Relaxed structures from a DFT study of interstitial Ar in Dy2O3 (Ia-3)

They can include metastable forms and reference structures, such as a clean host or a free molecule. Learned potentials proposed many of the starting structures, and made any amorphous part.

A periodic cell (ArDy32O48, charge +2, atomic moments summing to 1.8 μB), relaxed in r2SCAN with forces of up to 0.19 eV/Å left:
81
Lattice="0 0 -10.5989 0 10.5989 0 10.5989 0 0" pbc="T T T"
Dy 2.726 3.017 -10.595
Dy 7.961 7.625 -10.534
O 3.936 1.38 -9.612
O 9.273 9.288 -9.557
O 6.884 3.914 -9.53
O 1.566 6.737 -9.52
O 1.093 3.897 -9.259
O 4.484 9.066 -9.302
O 9.655 1.55 -9.219
O 6.277 6.7 -9.246
O 6.772 1.049 -9.091
O 3.987 4.24 -9.096
O 9.313 6.291 -9.116
O 1.562 9.601 -9.062
Dy 5.38 2.672 -8.284
Dy 0.079 7.99 -8.204
Dy 3.399 10.448 -8.121
Dy 2.399 5.339 -7.952
O 8.174 7.983 -8.03
Dy 8.415 0.068 -7.906
Dy 7.573 5.367 -7.939
Dy 10.384 3.054 -7.727
Dy 5.461 7.935 -7.593
Ar 1.242 0.89 -7.117
O 3.994 6.379 -6.78
O 4.201 1.496 -6.691
O 9.186 4.474 -6.717
O 6.778 9.655 -6.74
O 6.362 3.84 -6.648
O 1.116 6.791 -6.642
O 9.814 9.338 -6.544
O 1.472 3.84 -6.411
O 3.944 9.223 -6.361
O 9.242 1.542 -6.34
O 6.822 6.704 -6.265
Dy 5.384 0.025 -5.258
Dy 7.979 3.075 -5.254
Dy 5.35 5.366 -5.264
Dy 2.71 7.675 -5.298
Dy 8.061 8.307 -5.333
Dy 2.817 2.46 -5.208
Dy 0.081 5.343 -5.224
Dy 10.426 0.086 -4.947
O 1.51 9.331 -4.256
O 6.898 1.4 -4.247
O 3.879 3.992 -4.229
O 9.197 6.709 -4.239
O 1.177 1.597 -3.972
O 9.615 3.837 -3.902
O 4.295 6.851 -3.917
O 6.433 9.12 -3.936
O 4.034 1.118 -3.792
O 6.728 4.31 -3.766
O 1.452 6.397 -3.775
O 9.234 9.511 -3.682
Dy 5.405 2.696 -2.954
Dy 0.083 7.958 -2.934
Dy 2.427 0.039 -2.649
Dy 7.652 0.015 -2.608
Dy 3.066 5.357 -2.624
Dy 8.355 5.353 -2.62
Dy 0.079 2.717 -2.296
Dy 5.391 7.958 -2.314
O 9.341 1.059 -1.52
O 1.452 4.301 -1.498
O 6.745 6.368 -1.462
O 4.032 9.581 -1.524
O 6.457 1.546 -1.373
O 4.291 3.797 -1.384
O 1.164 9.137 -1.357
O 9.594 6.865 -1.339
O 1.585 1.404 -1.061
O 9.2 3.97 -1.031
O 3.883 6.682 -1.043
O 6.892 9.241 -1.026
Dy 5.437 0.047 -0.066
Dy 0.115 5.386 -0.059
Dy 0.144 0.053 -0.019
Dy 8.047 2.34 -0.003
Dy 5.364 5.269 -0.022
Dy 2.753 8.288 -0.021

A periodic cell (ArDy64O96, charge +2, atomic moments summing to 1.8 μB), relaxed in r2SCAN:
161
Lattice="-10.5989 -10.5989 0 -10.5989 0 -10.5989 0 -10.5989 -10.5989" pbc="T T T"
O -12.079 -11.991 -20.164
O -14.849 -14.403 -19.829
O -17.262 -16.938 -19.694
Dy -13.654 -15.847 -18.552
Dy -12.896 -10.612 -18.561
Dy -15.852 -13.297 -18.172
Dy -10.599 -7.951 -18.223
O -17.286 -14.843 -17.382
O -14.528 -11.626 -17.383
O -9.224 -9.556 -17.41
O -16.937 -19.709 -17.269
O -14.875 -17.369 -17.261
O -11.639 -12.11 -17.273
O -19.705 -17.273 -16.958
O -12.094 -9.232 -16.961
O -14.419 -14.504 -16.916
Dy -13.291 -18.144 -15.852
Dy -15.929 -15.882 -15.881
Dy -18.575 -13.561 -15.901
Dy -13.235 -12.893 -15.884
Dy -15.881 -10.602 -15.873
Dy -10.59 -10.597 -15.911
Dy -5.308 -10.603 -15.891
Dy -7.951 -8.29 -15.917
Dy -10.602 -5.32 -15.907
Dy -10.591 -15.857 -15.829
O -14.377 -19.825 -14.865
O -17.399 -17.268 -14.866
O -9.098 -11.973 -14.857
O -12.087 -14.511 -14.823
O -14.394 -9.232 -14.848
O -11.647 -17.376 -14.501
O -16.964 -14.372 -14.527
O -14.856 -12.082 -14.514
O -9.544 -9.105 -14.537
O -11.647 -6.807 -14.538
O -14.543 -16.913 -14.374
O -19.822 -14.846 -14.415
O -9.219 -14.838 -14.372
O -11.964 -11.633 -14.401
O -6.659 -9.553 -14.409
Dy -15.91 -18.539 -13.604
Dy -10.605 -13.225 -13.566
Dy -18.214 -15.897 -13.267
Dy -8.276 -10.601 -13.274
Dy -12.909 -5.306 -13.266
Dy -12.911 -15.869 -13.211
Dy -13.574 -10.606 -13.235
Dy -3.032 -10.605 -13.232
Dy -10.586 -18.51 -12.886
Dy -15.898 -13.251 -12.897
Dy -5.278 -13.266 -12.931
Dy -10.599 -7.948 -12.929
O -11.948 -20.158 -12.153
O -9.216 -16.918 -12.081
O -14.526 -14.843 -12.068
O -6.654 -11.659 -12.13
O -17.253 -11.633 -12.098
O -11.944 -9.565 -12.077
O -9.228 -6.35 -12.119
O -20.123 -12.104 -11.983
O -9.535 -12.083 -11.956
O -14.829 -9.102 -11.965
O -4.231 -9.084 -11.991
O -6.377 -6.831 -12.002
O -11.65 -3.805 -11.984
O -11.671 -14.364 -11.934
O -17.399 -14.542 -11.66
O -3.787 -11.987 -11.664
O -9.089 -9.227 -11.658
O -12.088 -6.67 -11.655
O -12.075 -17.261 -11.631
O -6.78 -14.534 -11.638
O -14.387 -11.971 -11.616
Dy -5.24 -10.591 -10.692
Dy -10.578 -5.266 -10.653
Dy -7.938 -18.209 -10.585
Dy -10.578 -15.876 -10.608
Dy -18.524 -12.914 -10.596
Dy -7.94 -12.936 -10.638
Dy -21.184 -10.618 -10.612
Dy -15.882 -10.593 -10.584
Dy -10.535 -10.558 -10.617
Dy -13.242 -8.29 -10.612
Dy -2.625 -8.29 -10.601
Dy -7.952 -7.607 -10.623
Dy -15.887 -5.313 -10.6
Dy -5.315 -5.346 -10.633
Dy -13.241 -3.002 -10.605
Dy -13.31 -13.59 -10.534
O -11.998 -11.914 -9.563
O -6.742 -9.251 -9.632
O -17.38 -9.226 -9.552
O -3.802 -6.71 -9.552
O -9.123 -14.487 -9.533
O -14.383 -6.678 -9.543
O -9.08 -3.931 -9.549
O -6.216 -12.169 -9.311
O -9.577 -6.754 -9.261
O -9.552 -17.379 -9.237
O -14.989 -14.535 -9.247
O -16.912 -12.093 -9.233
O -11.621 -9.067 -9.207
O -1.034 -9.119 -9.25
O -11.96 -14.893 -9.109
O -9.119 -11.619 -9.068
O -14.492 -9.555 -9.086
O -3.929 -9.58 -9.115
O -6.688 -6.391 -9.115
O -11.964 -4.29 -9.115
O -9.216 -1.06 -9.11
Dy -15.893 -7.953 -8.279
Dy -5.293 -7.954 -8.307
Dy -10.591 -2.667 -8.289
Dy -10.603 -13.223 -8.223
O -13.145 -13.172 -8.072
Dy -7.286 -10.769 -8.135
Dy -8.293 -15.894 -7.951
Dy -18.196 -10.606 -7.951
Dy -8.27 -5.298 -7.962
Dy -12.861 -10.555 -7.913
Dy -3.026 -5.311 -7.948
Dy -10.871 -7.586 -7.715
Dy -5.254 -2.652 -7.635
Ar -9.429 -9.758 -7.09
O -14.495 -11.582 -6.755
O -1.388 -6.344 -6.806
O -6.658 -4.263 -6.803
O -9.571 -14.402 -6.662
O -6.476 -9.125 -6.703
O -4.282 -6.812 -6.67
O -12.064 -6.16 -6.719
O -9.535 -3.84 -6.663
O -11.462 -11.883 -6.544
O -6.758 -11.99 -6.361
O -9.192 -6.787 -6.404
O -6.768 -1.387 -6.359
O -12.031 -9.089 -6.337
O -3.834 -3.947 -6.307
Dy -13.223 -12.936 -5.359
Dy -2.646 -7.617 -5.311
Dy -5.289 -5.283 -5.29
Dy -7.932 -2.984 -5.306
Dy -7.85 -8.171 -5.2
Dy -10.86 -10.549 -4.938
O -9.169 -11.898 -4.265
O -1.488 -3.938 -4.279
O -6.785 -6.64 -4.225
O -9.503 -9.029 -3.974
O -4.235 -1.524 -3.959
O -6.349 -3.807 -3.926
O -6.647 -9.515 -3.795
O -3.925 -6.351 -3.806
O -12.047 -11.739 -3.685
Dy -10.582 -13.298 -2.968
Dy -5.252 -7.945 -2.953
Dy -8.259 -10.591 -2.636
Dy -7.598 -5.272 -2.618
O -3.922 -4.269 -1.498
O -6.339 -6.797 -1.365
O -9.091 -9.223 -1.064

A periodic cell (ArDy64O96, charge +2, atomic moments summing to 1.8 μB), relaxed in r2SCAN:
161
Lattice="-10.5989 -10.5989 0 -10.5989 0 -10.5989 0 -10.5989 -10.5989" pbc="T T T"
O -11.997 -12.069 -20.167
O -14.848 -14.464 -19.827
O -17.261 -16.953 -19.701
O -13.301 -13.595 -18.518
Dy -12.92 -10.619 -18.53
Dy -13.885 -16.02 -18.345
Dy -15.878 -13.169 -18.159
Dy -10.598 -7.959 -18.201
O -17.252 -14.842 -17.394
O -9.214 -9.563 -17.39
O -16.929 -19.726 -17.265
O -14.551 -11.526 -17.3
O -14.967 -17.447 -17.192
O -11.578 -12.022 -17.249
O -19.688 -17.285 -16.925
O -12.106 -9.229 -16.948
O -14.511 -14.524 -16.799
Dy -13.247 -18.24 -15.857
Dy -10.624 -15.889 -15.907
Dy -18.558 -13.582 -15.894
Dy -13.232 -12.858 -15.894
Dy -10.587 -10.569 -15.869
Dy -7.938 -8.316 -15.897
Dy -10.585 -5.324 -15.87
Dy -15.978 -15.919 -15.814
O -12.109 -14.515 -14.873
O -9.104 -11.99 -14.858
O -14.389 -19.852 -14.846
O -17.385 -17.301 -14.845
O -14.41 -9.214 -14.826
O -11.648 -17.391 -14.54
O -16.95 -14.391 -14.513
O -14.849 -12.095 -14.505
O -9.52 -9.132 -14.527
O -11.65 -6.819 -14.508
O -14.534 -16.96 -14.385
O -9.247 -14.873 -14.429
O -11.973 -11.636 -14.399
O -6.656 -9.577 -14.396
O -19.824 -14.859 -14.323
Dy -15.88 -18.587 -13.574
Dy -10.603 -13.257 -13.592
Dy -18.119 -15.907 -13.277
Dy -2.979 -10.604 -13.263
Dy -12.914 -15.891 -13.245
Dy -13.594 -10.595 -13.236
Dy -8.267 -10.645 -13.246
Dy -12.903 -5.312 -13.247
Dy -10.604 -18.537 -12.916
Dy -5.321 -13.272 -12.931
Dy -15.878 -13.238 -12.895
Dy -10.595 -8.047 -12.946
O -9.079 -6.522 -12.295
O -11.965 -20.16 -12.1
O -9.231 -16.948 -12.092
O -14.533 -14.856 -12.09
O -6.652 -11.674 -12.087
O -17.26 -11.634 -12.107
O -11.97 -9.571 -12.082
O -11.647 -14.411 -11.973
O -20.139 -12.087 -11.974
O -9.536 -12.136 -11.967
O -14.831 -9.069 -11.96
O -4.241 -9.133 -11.965
O -6.289 -6.811 -11.963
O -11.639 -3.777 -11.902
O -12.1 -17.276 -11.651
O -6.789 -14.551 -11.642
O -17.419 -14.545 -11.619
O -14.396 -11.971 -11.634
O -3.79 -11.985 -11.641
O -9.086 -9.287 -11.644
O -11.956 -6.632 -11.629
Dy -10.217 -5.31 -11.037
Dy -13.319 -2.918 -10.665
Dy -7.97 -18.208 -10.595
Dy -10.605 -15.903 -10.592
Dy -13.241 -13.598 -10.589
Dy -18.508 -12.872 -10.62
Dy -7.942 -12.933 -10.58
Dy -15.873 -10.591 -10.61
Dy -10.585 -10.638 -10.595
Dy -5.305 -10.601 -10.592
Dy -13.206 -8.273 -10.592
Dy -2.646 -8.298 -10.593
Dy -7.88 -7.69 -10.623
Dy -5.277 -5.315 -10.58
O -17.386 -9.225 -9.561
O -9.162 -3.873 -9.593
O -9.097 -14.544 -9.538
O -12.083 -11.99 -9.543
O -6.775 -9.261 -9.543
O -14.402 -6.683 -9.513
O -3.791 -6.689 -9.536
O -9.53 -6.756 -9.372
O -9.554 -17.406 -9.218
O -14.841 -14.416 -9.219
O -16.92 -12.085 -9.229
O -6.309 -12.114 -9.213
O -11.627 -9.119 -9.239
O -1.049 -9.143 -9.222
O -11.965 -14.863 -9.096
O -9.21 -11.667 -9.093
O -14.505 -9.553 -9.115
O -3.919 -9.583 -9.107
O -6.665 -6.379 -9.106
O -9.175 -0.971 -9.108
Ar -11.698 -4.863 -9.004
Dy -10.593 -13.267 -8.277
Dy -15.928 -8.01 -8.311
Dy -5.282 -7.965 -8.271
Dy -10.442 -2.438 -8.224
Dy -12.9 -10.613 -7.954
Dy -8.287 -5.298 -8.001
Dy -8.282 -15.904 -7.935
Dy -18.16 -10.586 -7.932
Dy -7.611 -10.603 -7.935
Dy -2.978 -5.308 -7.937
Dy -10.608 -7.948 -7.654
Dy -5.287 -2.661 -7.612
O -14.517 -11.652 -6.792
O -9.241 -9.528 -6.831
O -12.082 -6.328 -6.802
O -1.357 -6.346 -6.774
O -6.681 -4.266 -6.817
O -11.637 -12.098 -6.667
O -6.367 -9.095 -6.659
O -4.252 -6.803 -6.661
O -9.572 -3.803 -6.711
O -9.55 -14.419 -6.639
O -12.083 -9.205 -6.367
O -9.142 -6.653 -6.415
O -6.796 -11.972 -6.331
O -3.8 -3.935 -6.338
O -6.792 -1.39 -6.343
Dy -13.239 -12.921 -5.302
Dy -10.599 -10.585 -5.319
Dy -5.322 -10.57 -5.252
Dy -7.968 -8.26 -5.314
Dy -2.653 -7.613 -5.296
Dy -5.303 -5.304 -5.309
Dy -7.952 -3.008 -5.309
Dy -5.291 -0.031 -5.291
O -9.109 -11.965 -4.262
O -6.81 -6.657 -4.261
O -1.487 -3.935 -4.217
O -9.563 -9.092 -3.943
O -6.362 -3.804 -3.933
O -4.241 -1.516 -3.918
O -11.965 -11.633 -3.815
O -6.698 -9.509 -3.786
O -3.928 -6.327 -3.788
Dy -10.597 -13.211 -3
Dy -5.301 -7.94 -2.99
Dy -8.29 -10.581 -2.665
Dy -7.632 -5.303 -2.662
O -3.921 -4.252 -1.476
O -6.353 -6.797 -1.37
O -9.105 -9.222 -1.054
Dy -10.582 -10.569 -0.036
Dy -5.33 -5.357 -0.037

A periodic cell (ArDy32O48, charge +1, atomic moments summing to 0.9 μB), relaxed in r2SCAN with forces of up to 0.11 eV/Å left:
81
Lattice="0 0 -10.5989 0 10.5989 0 10.5989 0 0" pbc="T T T"
Dy 5.338 5.276 -10.58
Dy 2.641 8.293 -10.582
Dy 5.334 10.574 -10.59
O 9.014 9.249 -9.653
O 3.839 1.355 -9.556
O 6.832 3.919 -9.548
O 1.445 6.669 -9.43
O 1.127 3.775 -9.251
O 9.139 6.231 -9.334
O 9.575 1.505 -9.248
O 6.341 6.789 -9.218
O 4.24 9.084 -9.193
O 1.36 9.622 -9.195
O 6.697 1.031 -9.106
O 3.97 4.238 -9.08
Dy 10.311 7.923 -8.568
Dy 5.364 2.63 -8.297
Dy 3.03 0.012 -7.962
Dy 8.312 0.023 -7.961
Dy 2.42 5.22 -8.007
Dy 7.684 5.331 -7.913
Dy 0.05 2.628 -7.638
Dy 5.327 7.939 -7.577
Ar 1.608 8.127 -6.916
O 1.423 1.055 -6.797
O 9.262 4.166 -6.812
O 9.692 6.718 -6.783
O 9.616 9.143 -6.753
O 6.752 9.509 -6.821
O 4.293 1.503 -6.689
O 6.403 3.766 -6.679
O 3.836 6.378 -6.641
O 1.528 4.021 -6.373
O 9.159 1.345 -6.346
O 6.728 6.633 -6.325
O 3.962 9.257 -6.267
Dy 8.053 8.168 -5.377
Dy 5.417 0.019 -5.323
Dy 2.697 2.303 -5.306
Dy 7.989 2.946 -5.304
Dy 5.344 5.2 -5.299
Dy 10.541 5.259 -5.253
Dy 0.055 10.596 -5.299
Dy 3.09 7.725 -4.904
O 6.873 1.353 -4.233
O 3.833 3.88 -4.234
O 1.599 9.24 -4.204
O 9.118 6.637 -4.119
O 1.501 6.388 -3.971
O 1.084 1.497 -3.948
O 9.58 3.799 -3.947
O 6.36 9.052 -3.945
O 9.279 9.504 -3.853
O 3.98 1.026 -3.822
O 6.711 4.194 -3.806
O 4.482 6.639 -3.765
Dy 5.346 2.604 -2.977
Dy 0.054 7.933 -3.007
Dy 7.654 10.552 -2.677
Dy 2.361 0.023 -2.635
Dy 3.046 5.225 -2.623
Dy 8.295 5.257 -2.628
Dy 0.02 2.623 -2.335
Dy 5.37 7.948 -2.239
O 9.243 1.043 -1.546
O 1.404 4.228 -1.539
O 6.687 6.299 -1.479
O 3.941 9.527 -1.482
O 6.364 1.452 -1.365
O 4.291 3.772 -1.361
O 9.622 6.781 -1.383
O 1.064 9.095 -1.382
O 1.512 1.381 -1.063
O 9.148 3.889 -1.063
O 6.812 9.214 -1.063
O 3.792 6.637 -0.999
Dy 7.91 7.548 -0.084
Dy 0.023 0.022 -0.044
Dy 7.968 2.301 -0.017
Dy 2.688 2.941 -0.02
Dy 0.032 5.242 -0.047

A periodic cell (ArDy64O96, charge +1, atomic moments summing to 0.9 μB), relaxed in r2SCAN:
161
Lattice="-10.5989 -10.5989 0 -10.5989 0 -10.5989 0 -10.5989 -10.5989" pbc="T T T"
O -12.18 -11.952 -20.163
O -14.897 -14.348 -19.854
O -17.276 -16.953 -19.717
Dy -13.594 -15.903 -18.533
Dy -12.891 -10.585 -18.506
Dy -15.897 -13.264 -18.169
Dy -10.59 -7.955 -18.209
O -17.268 -14.869 -17.388
O -14.522 -11.647 -17.394
O -9.228 -9.56 -17.378
O -16.954 -19.694 -17.281
O -14.855 -17.388 -17.273
O -11.637 -12.07 -17.257
O -19.698 -17.287 -16.942
O -14.403 -14.521 -16.935
O -12.076 -9.221 -16.921
Dy -13.236 -18.199 -15.918
Dy -15.893 -15.917 -15.885
Dy -10.612 -15.896 -15.899
Dy -18.557 -13.617 -15.893
Dy -13.234 -12.902 -15.88
Dy -15.887 -10.604 -15.905
Dy -10.575 -10.593 -15.867
Dy -7.938 -8.294 -15.892
O -14.406 -19.811 -14.881
O -14.394 -9.229 -14.867
O -17.379 -17.286 -14.839
O -12.083 -14.509 -14.839
O -9.065 -11.954 -14.815
O -11.645 -17.381 -14.533
O -16.941 -14.412 -14.518
O -14.848 -12.081 -14.529
O -9.525 -9.111 -14.491
O -11.646 -6.809 -14.541
O -14.526 -16.957 -14.382
O -19.828 -14.862 -14.415
O -9.228 -14.834 -14.4
O -11.952 -11.643 -14.385
O -6.644 -9.558 -14.402
Dy -15.894 -18.565 -13.557
Dy -10.574 -13.224 -13.546
Dy -2.948 -10.589 -13.35
Dy -18.194 -15.884 -13.265
Dy -12.921 -5.304 -13.285
Dy -12.906 -15.889 -13.248
Dy -13.564 -10.59 -13.227
Dy -8.225 -10.601 -13.227
Dy -5.272 -13.312 -12.99
Dy -10.598 -18.543 -12.924
Dy -15.897 -13.236 -12.907
Dy -10.639 -7.946 -12.926
O -11.967 -20.146 -12.124
O -9.232 -16.95 -12.11
O -14.535 -14.855 -12.086
O -17.276 -11.632 -12.12
O -11.929 -9.546 -12.058
O -9.317 -6.243 -12.111
O -11.635 -14.392 -11.965
O -20.174 -12.089 -11.994
O -6.51 -11.672 -12.043
O -4.207 -9.246 -11.956
O -14.852 -9.102 -11.991
O -6.392 -6.769 -11.964
O -11.677 -3.776 -12.026
O -9.47 -12.04 -11.925
O -3.593 -12.125 -11.84
O -12.109 -17.276 -11.652
O -6.788 -14.538 -11.683
O -9.047 -9.124 -11.68
O -12.124 -6.645 -11.662
O -17.404 -14.518 -11.636
O -14.405 -11.964 -11.65
Dy -7.956 -18.217 -10.611
Dy -15.914 -15.889 -10.615
Dy -10.591 -15.91 -10.608
Dy -13.234 -13.561 -10.604
Dy -18.561 -12.88 -10.615
Dy -7.912 -12.933 -10.592
Dy -4.839 -11.027 -10.578
Dy -15.908 -10.586 -10.609
Dy -13.265 -8.277 -10.606
Dy -2.643 -8.294 -10.62
Dy -8.263 -7.326 -10.556
Dy -10.685 -5.184 -10.62
Dy -13.218 -3.07 -10.614
Dy -10.467 -10.487 -10.439
Ar -6.515 -9.167 -10.431
O -9.079 -14.58 -9.579
O -12.053 -11.945 -9.558
O -17.406 -9.224 -9.564
O -3.817 -6.673 -9.555
O -14.408 -6.647 -9.55
O -9.119 -3.865 -9.565
O -9.558 -17.417 -9.234
O -14.855 -14.398 -9.24
O -16.961 -12.085 -9.241
O -6.312 -11.992 -9.198
O -11.743 -9.068 -9.21
O -8.881 -9.132 -9.208
O -1.072 -9.101 -9.231
O -9.743 -6.532 -9.176
O -11.981 -14.869 -9.129
O -14.558 -9.55 -9.115
O -3.968 -9.567 -9.077
O -6.732 -6.445 -9.078
O -11.996 -4.208 -9.087
O -9.26 -1.012 -9.116
O -9.195 -11.83 -9.048
Dy -10.617 -13.295 -8.29
Dy -15.906 -7.947 -8.296
Dy -10.612 -2.609 -8.284
Dy -5.21 -7.865 -8.2
Dy -8.284 -15.921 -7.957
Dy -18.218 -10.587 -7.959
Dy -12.923 -10.594 -7.968
Dy -2.971 -5.273 -7.97
Dy -7.724 -10.699 -7.872
Dy -8.331 -5.235 -7.919
Dy -10.565 -7.971 -7.673
Dy -5.31 -2.637 -7.631
O -14.536 -11.649 -6.825
O -6.383 -9.139 -6.808
O -11.974 -6.333 -6.805
O -1.372 -6.347 -6.809
O -6.673 -4.243 -6.807
O -9.551 -14.428 -6.677
O -11.648 -12.098 -6.688
O -9.243 -9.589 -6.721
O -4.235 -6.789 -6.669
O -9.566 -3.771 -6.669
O -12.09 -9.222 -6.357
O -9.1 -6.665 -6.357
O -3.809 -3.935 -6.371
O -6.806 -1.365 -6.358
O -6.802 -11.995 -6.307
Dy -10.592 -15.906 -5.315
Dy -13.25 -12.922 -5.343
Dy -15.895 -10.592 -5.329
Dy -10.63 -10.601 -5.296
Dy -7.955 -8.284 -5.317
Dy -2.629 -7.609 -5.294
Dy -5.309 -5.284 -5.309
Dy -7.957 -2.972 -5.3
O -9.107 -11.974 -4.271
O -6.791 -6.673 -4.28
O -1.499 -3.939 -4.289
O -6.351 -3.818 -3.96
O -4.257 -1.503 -3.987
O -6.671 -9.545 -3.852
O -9.549 -9.09 -3.938
O -11.964 -11.666 -3.846
O -3.934 -6.345 -3.833
Dy -10.6 -13.248 -3.026
Dy -5.298 -7.952 -3.008
Dy -8.296 -10.597 -2.673
Dy -7.62 -5.314 -2.665
O -3.939 -4.31 -1.512
O -6.352 -6.808 -1.391
O -9.114 -9.235 -1.058
Dy -10.622 -10.597 -0.029
Dy -5.315 -5.315 -0.014

A periodic cell (ArDy64O96, charge +1, atomic moments summing to 0.9 μB), relaxed in r2SCAN:
161
Lattice="-10.5989 -10.5989 0 -10.5989 0 -10.5989 0 -10.5989 -10.5989" pbc="T T T"
Dy -15.898 -15.926 -21.166
O -12.222 -11.933 -20.248
O -14.877 -14.398 -19.828
O -17.274 -16.956 -19.698
Dy -13.552 -15.847 -18.506
Dy -12.935 -10.561 -18.55
Dy -15.913 -13.254 -18.2
Dy -10.589 -7.958 -18.208
O -17.294 -14.856 -17.388
O -11.509 -14.485 -17.377
O -14.509 -11.665 -17.402
O -9.21 -9.564 -17.386
O -16.94 -19.68 -17.281
O -14.848 -17.384 -17.263
O -11.626 -12.03 -17.349
O -19.701 -17.281 -16.944
O -14.473 -14.53 -16.923
O -12.073 -9.242 -16.932
Dy -13.171 -13.004 -15.964
Dy -13.269 -18.206 -15.891
Dy -15.92 -15.897 -15.893
Dy -18.558 -13.592 -15.899
Dy -15.876 -10.64 -15.895
Dy -10.573 -10.586 -15.885
Dy -7.938 -8.287 -15.893
Dy -10.597 -5.311 -15.906
Dy -10.695 -15.92 -15.827
O -14.375 -19.799 -14.822
O -17.406 -17.271 -14.834
O -9.025 -11.947 -14.777
O -14.391 -9.262 -14.849
O -12.093 -14.53 -14.693
O -9.122 -14.788 -14.553
O -11.669 -17.379 -14.518
O -16.963 -14.4 -14.513
O -14.816 -12.147 -14.54
O -9.543 -9.104 -14.525
O -11.64 -6.813 -14.536
O -14.537 -16.93 -14.389
O -19.835 -14.857 -14.405
O -11.926 -11.677 -14.432
O -6.649 -9.543 -14.397
Dy -15.899 -18.529 -13.571
Dy -10.57 -13.244 -13.566
Dy -13.571 -10.646 -13.265
Dy -12.904 -5.328 -13.279
Dy -18.215 -15.891 -13.25
Dy -12.941 -15.892 -13.189
Dy -8.269 -10.558 -13.208
Dy -2.997 -10.586 -13.246
Dy -10.607 -18.537 -12.909
Dy -15.906 -13.243 -12.91
Dy -10.608 -7.972 -12.916
Dy -5.253 -13.244 -12.819
O -11.992 -20.116 -12.123
O -9.236 -16.925 -12.103
O -14.547 -14.842 -12.065
O -6.674 -11.656 -12.089
O -17.29 -11.648 -12.077
O -11.969 -9.581 -12.099
O -9.222 -6.372 -12.119
O -20.18 -12.094 -11.99
O -14.852 -9.138 -11.968
O -4.269 -9.1 -11.957
O -6.342 -6.786 -11.952
O -11.636 -3.821 -12.023
O -11.629 -14.385 -11.924
O -9.542 -12.088 -11.946
O -3.816 -11.956 -11.654
O -12.092 -6.697 -11.669
O -12.092 -17.264 -11.624
O -17.431 -14.528 -11.612
O -6.801 -14.541 -11.616
O -14.41 -11.981 -11.64
O -9.111 -9.218 -11.623
Dy -10.603 -5.342 -10.662
Dy -13.32 -3.041 -10.692
Dy -10.609 -21.156 -10.638
Dy -7.954 -18.22 -10.587
Dy -15.895 -15.876 -10.599
Dy -10.603 -15.892 -10.574
Dy -13.248 -13.582 -10.573
Dy -18.589 -12.886 -10.592
Dy -7.954 -12.914 -10.575
Dy -15.893 -10.615 -10.591
Dy -10.601 -10.607 -10.588
Dy -5.308 -10.592 -10.587
Dy -13.254 -8.299 -10.6
Dy -2.66 -8.276 -10.603
Dy -7.945 -7.624 -10.618
O -17.396 -9.233 -9.55
O -3.816 -6.663 -9.552
O -9.108 -14.528 -9.536
O -12.095 -11.968 -9.543
O -6.797 -9.22 -9.549
O -14.385 -6.671 -9.536
O -9.182 -3.913 -9.437
O -12.087 -4.347 -9.341
O -9.551 -17.408 -9.227
O -14.867 -14.399 -9.202
O -16.986 -12.11 -9.189
O -6.351 -12.081 -9.222
O -11.639 -9.091 -9.23
O -1.062 -9.091 -9.233
O -9.521 -6.793 -9.24
O -9.273 -0.976 -9.187
O -11.978 -14.853 -9.079
O -9.23 -11.642 -9.08
O -14.527 -9.561 -9.099
O -3.941 -9.542 -9.1
O -6.664 -6.335 -9.072
Dy -10.919 -2.658 -8.563
Dy -10.6 -13.249 -8.273
Dy -5.291 -7.969 -8.284
Dy -15.878 -7.934 -8.29
Dy -18.199 -10.573 -7.961
Dy -8.215 -5.359 -8.004
Dy -8.293 -15.904 -7.942
Dy -12.897 -10.596 -7.948
Dy -7.609 -10.597 -7.936
Dy -2.989 -5.307 -7.944
Dy -10.594 -7.951 -7.625
Dy -5.294 -2.641 -7.574
Ar -9.033 -2.458 -6.882
O -14.501 -11.651 -6.805
O -9.227 -9.52 -6.792
O -11.976 -6.41 -6.797
O -1.372 -6.366 -6.8
O -9.563 -14.411 -6.666
O -11.644 -12.094 -6.658
O -6.338 -9.104 -6.663
O -4.24 -6.827 -6.674
O -6.78 -4.194 -6.637
O -9.106 -6.558 -6.361
O -6.799 -11.973 -6.342
O -12.1 -9.221 -6.343
O -3.838 -3.947 -6.336
O -6.673 -1.323 -6.26
Dy -13.262 -12.914 -5.295
Dy -10.612 -10.589 -5.298
Dy -15.836 -10.525 -5.317
Dy -7.947 -8.283 -5.299
Dy -2.633 -7.639 -5.297
Dy -5.272 -5.383 -5.295
Dy -7.525 -2.848 -4.884
O -9.112 -11.96 -4.266
O -1.511 -3.942 -4.279
O -6.791 -6.702 -4.238
O -9.558 -9.081 -3.934
O -4.304 -1.495 -3.927
O -11.996 -11.644 -3.81
O -6.677 -9.573 -3.819
O -3.918 -6.399 -3.807
O -6.126 -3.944 -3.768
Dy -10.609 -13.25 -3.017
Dy -5.289 -7.998 -2.985
Dy -8.297 -10.601 -2.662
Dy -7.582 -5.36 -2.611
O -3.926 -4.3 -1.495
O -6.346 -6.822 -1.366
O -9.115 -9.213 -1.065
